Calculated properties

TaZr [P-3m1, #164] / EAM (force field) (remark: doubtful: it relaxed to a cell whose proportions differ from the given one's by over 8%; without LO-TO splitting) / highest-frequency Γ mode without LO–TO splitting 178 cm⁻¹
SiGe [Pmma, #51] / WC (remark: without LO-TO splitting) / highest-frequency Γ mode without LO–TO splitting 486 cm⁻¹; vs experiment: Si0.5Ge0.5 (diamond-type random alloy, Fd-3m): highest zone-centre phonon 490 cm⁻¹ (film, 300 K, Raman scattering)
hexagonal diamond Si [P63/mmc] / DFT (PBE) (remark: without LO-TO splitting) / highest-frequency Γ mode without LO–TO splitting 498 cm⁻¹; vs experiment: highest zone-centre phonon 516 cm⁻¹ (4-layer polytype, powder, Raman at room temperature)
HgZnSe2 [P3m1] / PET-OMAD-S (machine-learned potential) (remark: without LO-TO splitting) / highest-frequency Γ mode without LO–TO splitting 207 cm⁻¹
TiZrN2 [P4/mmm, #123], at 6 gigapascals / DFT (PBE) (remark: without LO-TO splitting) / highest-frequency Γ mode without LO–TO splitting 573 cm⁻¹
Al4C2Sn [R3m, #160] / PET-MAD-S 1.6 (machine-learned potential) (remark: without LO-TO splitting) / highest-frequency Γ mode without LO–TO splitting 816 cm⁻¹
HgMg2S2Se [Cm, #8], lattice fixed to that of Cd2HgS2Se / DFT (LDA) (remark: without LO-TO splitting) / highest-frequency Γ mode without LO–TO splitting 325 cm⁻¹
TaBiPb2O6 [Pmna, #53] / MACE-MPA-0 (machine-learned potential) (remark: without LO-TO splitting) / highest-frequency Γ mode without LO–TO splitting 689 cm⁻¹
cinnabar mercury telluride / PET-MAD-S 1.6 (machine-learned potential) (remark: without LO-TO splitting) / highest-frequency Γ mode without LO–TO splitting 181 cm⁻¹; vs experiment: HgTe (zinc blende, F-43m): highest zone-centre phonon 116 cm⁻¹ (film, 1.5 K, resonant Raman scattering)
B2NP [R3m, #160], +1.5% (0001) biaxial strain / PET-OMAD-S (machine-learned potential) (remark: without LO-TO splitting) / highest-frequency Γ mode without LO–TO splitting 989 cm⁻¹
hafnium silicon telluride, 2D slab, in-plane strain: +0.5%, biaxial / DFT (PBEsol) (remark: without LO-TO splitting) / highest-frequency Γ mode without LO–TO splitting 320 cm⁻¹
PbBr2 [Cmce], +3% biaxial strain in the (001) plane, other dimensions held / r2SCAN+rVV10 (remark: without LO-TO splitting) / highest-frequency Γ mode without LO–TO splitting 135 cm⁻¹
rock-salt lithium chloride [Fm-3m, #225] / DFT (PBEsol) (remark: without LO-TO splitting) / highest-frequency Γ mode without LO–TO splitting 209 cm⁻¹; vs experiment: LiCl (Fm-3m): highest zone-centre phonon 201 cm⁻¹ (film, far-infrared transmission)
cubic perovskite PbSnO3 [Pm-3m] / DFT (PBE) (remark: without LO-TO splitting) / highest-frequency Γ mode without LO–TO splitting 636 cm⁻¹
Al2NP [R3m, #160], +1.5% (0001) biaxial strain / CHGNet 0.3.0 (machine-learned potential) (remark: doubtful: it relaxed to a cell whose proportions differ from the given one's by over 8%; without LO-TO splitting) / highest-frequency Γ mode without LO–TO splitting 476 cm⁻¹
delta-hafnium nitride, +1.2% (001) biaxial strain / PET-OMat-S (machine-learned potential) (remark: without LO-TO splitting) / highest-frequency Γ mode without LO–TO splitting 485 cm⁻¹